Measurements on Bi2Te3 (R-3m) find a refractive index of 9.2 (single crystal, at 11000 nm, 118 K, infrared). We ran PBEsol on Bi2Te3 (space group I4_1md) and found that its reflectance (589 nm) is 52.63 %, its RI at 589 nm is 4.700, its imaginary part of the refractive index at 589 nm is 2.683, its RI at 193 nm is 1.035 and its imaginary part of the refractive index at 193 nm is 1.683.

We ran PBEsol on CaCu2Si2 (space group I4/mmm) (at 16 GPa) and found that its reflectance (589 nm) is 40.74 %, its RI at 589 nm is 2.241, its imaginary part of the refractive index at 589 nm is 2.150, its RI at 193 nm is 1.399 and its imaginary part of the refractive index at 193 nm is 1.971.

When TiP-type HfAs (+3% (0001) biaxial strain) is calculated with r²SCAN, the reflectance (589 nm) is 47.42 %, the RI at 589 nm is 2.641, the RI at 193 nm is 1.829 and the imaginary part of the refractive index at 193 nm is 2.283.

We ran r²SCAN on CrFeIr2 (space group P2/m) (remark: doubtful) and found that its reflectance (589 nm) is 62.45 %, its RI at 589 nm is 4.691, its imaginary part of the refractive index at 589 nm is 4.194, its RI at 193 nm is 1.086 and its imaginary part of the refractive index at 193 nm is 2.581.

When HfAg (space group P4/nmm) is calculated with rMS-RPBEl, the reflectance (589 nm) is 55.80 %, the RI at 589 nm is 3.768, the imaginary part of the refractive index at 589 nm is 3.371, the RI at 193 nm is 1.790 and the imaginary part of the refractive index at 193 nm is 1.865.

In experiments on TiSe2 (P-3m1), the refractive index is 5.92. When TiSe2 (space group Pbcn) is calculated with PBEsol, the reflectance (589 nm) is 49.77 %, the RI at 589 nm is 2.853, the imaginary part of the refractive index at 589 nm is 2.806, the RI at 193 nm is 1.197 and the imaginary part of the refractive index at 193 nm is 1.350.

We ran r²SCAN on Ag3GeS4 (space group Pmn2_1) (uniaxial [001] strain of -1%) and found that its reflectance (589 nm) is 12.94 %, its RI at 589 nm is 2.107, its imaginary part of the refractive index at 589 nm is 0.168, its RI at 193 nm is 2.259 and its imaginary part of the refractive index at 193 nm is 1.348.

When FeRhIr4 (space group Amm2) is calculated with r²SCAN, the reflectance (589 nm) is 71.60 %, the RI at 589 nm is 3.287, the imaginary part of the refractive index at 589 nm is 5.284, the RI at 193 nm is 0.911 and the imaginary part of the refractive index at 193 nm is 2.263.

When Ti2TaVN2 (space group P4mm) (-1.5% (100) biaxial strain, out-of-plane dimension fixed) is calculated with r²SCAN, the reflectance (589 nm) is 54.60 %, the RI at 589 nm is 2.843, the imaginary part of the refractive index at 589 nm is 3.206, the RI at 193 nm is 1.790 and the imaginary part of the refractive index at 193 nm is 2.368.

We ran r²SCAN on Pd5PbAs (space group P4/mmm) (-2.4% (001) biaxial strain) and found that its reflectance (589 nm) is 64.96 %, its RI at 589 nm is 2.970, its imaginary part of the refractive index at 589 nm is 4.260, its RI at 193 nm is 1.490 and its imaginary part of the refractive index at 193 nm is 1.760.

We ran r²SCAN+rVV10 on MoPbO2 (space group P3m1) and found that its reflectance (589 nm) is 62.95 %, its RI at 589 nm is 1.263, its imaginary part of the refractive index at 589 nm is 2.917, its RI at 193 nm is 1.938 and its imaginary part of the refractive index at 193 nm is 0.975.

When WTe2 (space group Cmce) (on the lattice of MnTe2) is calculated with r²SCAN+rVV10, the reflectance (589 nm) is 32.14 %, the RI at 589 nm is 2.252, the imaginary part of the refractive index at 589 nm is 1.643, the RI at 193 nm is 1.797 and the imaginary part of the refractive index at 193 nm is 2.016.

When Ti2Co4ZnAl (space group P4/mmm) is calculated with r²SCAN, the reflectance (589 nm) is 52.04 %, the RI at 589 nm is 4.644, the imaginary part of the refractive index at 589 nm is 2.622, the RI at 193 nm is 1.403 and the imaginary part of the refractive index at 193 nm is 1.920.

We ran PBEsol on ordered In0.25Ga0.75P0.25Sb0.75 (space group P3m1) and found that its reflectance (589 nm) is 44.50 %, its RI at 589 nm is 4.743, its imaginary part of the refractive index at 589 nm is 1.095, its RI at 193 nm is 0.790 and its imaginary part of the refractive index at 193 nm is 2.289.

When CaIrAu (space group Imma) is calculated with optPBE-vdW, the reflectance (589 nm) is 59.81 %, the RI at 589 nm is 2.636, the imaginary part of the refractive index at 589 nm is 3.608, the RI at 193 nm is 1.638 and the imaginary part of the refractive index at 193 nm is 1.470.

When Hf2VIn (space group P4/mmm) is calculated with TASK, the reflectance (589 nm) is 46.24 %, the RI at 589 nm is 4.034, the imaginary part of the refractive index at 589 nm is 2.162, the RI at 193 nm is 1.096 and the imaginary part of the refractive index at 193 nm is 2.241.

We ran r²SCAN on VCoCd2 (space group P4/mmm) and found that its reflectance (589 nm) is 59.16 %, its RI at 589 nm is 3.709, its imaginary part of the refractive index at 589 nm is 3.762, its RI at 193 nm is 1.109 and its imaginary part of the refractive index at 193 nm is 2.085.

When Fe5Al3 (space group Cmmm) (uniaxial [001] strain of -0.75%) is calculated with r²SCAN (remark: doubtful: it relaxed to a cell whose proportions differ from the given one's by over 8%), the reflectance (589 nm) is 50.62 %, the RI at 589 nm is 3.097, the imaginary part of the refractive index at 589 nm is 2.881, the RI at 193 nm is 1.924 and the imaginary part of the refractive index at 193 nm is 1.975.

We ran PBEsol on Hf3In2 (space group R-3m) and found that its reflectance (589 nm) is 50.96 %, its RI at 589 nm is 3.488, its imaginary part of the refractive index at 589 nm is 2.882, its RI at 193 nm is 1.311 and its imaginary part of the refractive index at 193 nm is 2.247.

We ran PBEsol on W5Mo7 (space group P2/m) (+1% (001) biaxial strain) and found that its reflectance (589 nm) is 59.18 %, its imaginary part of the refractive index at 589 nm is 3.762, its RI at 193 nm is 0.923 and its imaginary part of the refractive index at 193 nm is 3.318.

When In5C3P (space group P6_3mc) is calculated with r²SCAN, the reflectance (589 nm) is 38.98 %, the RI at 589 nm is 3.917, the imaginary part of the refractive index at 589 nm is 1.225, the RI at 193 nm is 1.556 and the imaginary part of the refractive index at 193 nm is 2.280.

We ran r²SCAN on Y4LuP5 (space group I4/m) (+2% biaxial strain in the (001) plane) and found that its reflectance (589 nm) is 36.66 %, its RI at 589 nm is 3.382, its imaginary part of the refractive index at 589 nm is 1.469, its RI at 193 nm is 1.914 and its imaginary part of the refractive index at 193 nm is 2.141.

We ran PBEsol on Ti4N5 (space group I4/m) and found that its reflectance (589 nm) is 40.65 %, its RI at 589 nm is 3.073, its RI at 193 nm is 2.087 and its imaginary part of the refractive index at 193 nm is 2.073.

We ran HSE06 on CaFeSb2O6 (space group R3) (lattice parameters set to CaFeBi2O6 values) and found that its reflectance (589 nm) is 16.79 %, its RI at 589 nm is 2.388, its imaginary part of the refractive index at 589 nm is 0.000, its RI at 193 nm is 2.352 and its imaginary part of the refractive index at 193 nm is 0.993.